DFT results

Calculations on monoclinic Mg2SnSiN4 in No. 5 (at 16 GPa) with r²SCAN yield a volume of 11 Å³ per atom.
Calculations on cubic InRuF4 in No. 215 with MACE-MPA-0 (machine-learned potential) yield a volume of 20 Å³ per atom.
Calculations on monoclinic GeSiO4 in No. 14 (+1% uniaxial strain along [010]) with PET-OMAD-S (machine-learned potential) yield a volume of 9 Å³ per atom.
Calculations on EuGd2Ta2O9 in I4/mmm with PBE+U yield a volume of 14 Å³ per atom.
Calculations on monoclinic Li3V3S5Se in No. 8 (+1.5% biaxial strain in the (001) plane) with PBEsol yield a volume of 15 Å³ per atom.
Calculations on orthorhombic GaVS4 in No. 65 (at 6 GPa) with PBEsol yield a volume of 17 Å³ per atom.
Calculations on KCa4AsO3 in P-6m2 (-2% biaxial strain in the (10-10) plane) with PBE yield a volume of 24 Å³ per atom.
With PBE, we obtain for rhombohedral TiNbC2 in No. 166 a volume of 11 Å³ per atom.
Calculations on orthorhombic In3GaN3As in No. 38 with PBEsol yield a volume of 17 Å³ per atom.
With PET-OMAD-S (machine-learned potential), we obtain for monoclinic Ga5AlN6 in No. 8 (+2.4% biaxial strain in the (001) plane) a volume of 12 Å³ per atom.
Calculations on tetragonal ScInAlN3 in No. 107 with PET-OMat-S (machine-learned potential) yield a volume of 11 Å³ per atom.
With MACE-MPA-0 (machine-learned potential), we obtain for rhombohedral Pt4SiGe3 in No. 146 a volume of 16 Å³ per atom.
Calculations on hexagonal Al2NP in No. 187 with PBE+D3(BJ) yield a volume of 19 Å³ per atom.
Calculations on L12 YPt3 with PBEsol yield a volume of 17 Å³ per atom. Experimentally, it has a volume of 16.93 Å³/atom (diffraction).
With GFN1-xTB (tight binding), we obtain for 2H-WSSe in P63mc (+1% biaxial strain in the (0001) plane) a volume of 18 Å³ per atom.
With PBEsol, we obtain for cubic In3GaP4 in No. 215 a volume of 24 Å³ per atom.
Calculations on CaNiSi2O6 clinopyroxene (+2% uniaxial strain along [001]) with PBE yield a volume of 11 Å³ per atom. Measurements on unstrained CaNiSi2O6 (C2/c) find a volume of 10.88 Å³/atom (diffraction).
With GFN1-xTB (tight binding), we obtain for In2PAs in P-4m2 (+1.5% uniaxial strain along [001]) a volume of 27 Å³ per atom.
Calculations on trigonal Sc2GaAl3N6 in No. 156 with LDA yield a volume of 9 Å³ per atom.
Calculations on Ni2CuSn in Ama2 with MACE-MPA-0 (machine-learned potential) yield a volume of 13 Å³ per atom. As measured, Ni2CuSn (Fm-3m) has a volume of 13.05 Å³/atom (diffraction).
Calculations on orthorhombic BaSrHfTiO6 in No. 47 with PBEsol yield a volume of 13 Å³ per atom.
With PBE, we obtain for orthorhombic TiPtSi in No. 62 a volume of 15 Å³ per atom.
Calculations on orthorhombic Nb2Ti6Si7Ge in No. 47 with optB88-vdW yield a volume of 15 Å³ per atom.
With LDA, we obtain for trigonal MgZnSSe in No. 156 a volume of 22 Å³ per atom.
Calculations on β-Si3N4 (+2% biaxial strain in the (0001) plane) with GFN1-xTB (tight binding) yield a volume of 12 Å³ per atom. When unstrained Si3N4 (P63/m) is measured, the volume is 10.39 Å³/atom (200 K, diffraction).
With PBEsol, we obtain for RuSbS in P21/c (+1.5% uniaxial strain along [010]) a volume of 18 Å³ per atom.
With PBE, we obtain for B-phase VO2 a volume of 11 Å³ per atom. As measured, it has a volume of 11.42 Å³/atom (diffraction).
With PBE, we obtain for Sr2TiSnO6 in Amm2 a volume of 13 Å³ per atom.
Calculations on hexagonal KMo3S3 in No. 176 with PBEsol yield a volume of 21 Å³ per atom.
With PBEsol, we obtain for L12 YPd3 in Pm-3m a volume of 17 Å³ per atom. Experimentally, it has a volume of 16.83 Å³/atom (diffraction).
With CHGNet 0.3.0 (machine-learned potential), we obtain for W2NbCrN4 in P3m1 (+2% biaxial strain in the (0001) plane) a volume of 10 Å³ per atom.
Calculations on tetragonal Si2Bi2O in No. 139 (at 3 GPa) with PET-MAD-S 1.6 (machine-learned potential) yield a volume of 29 Å³ per atom.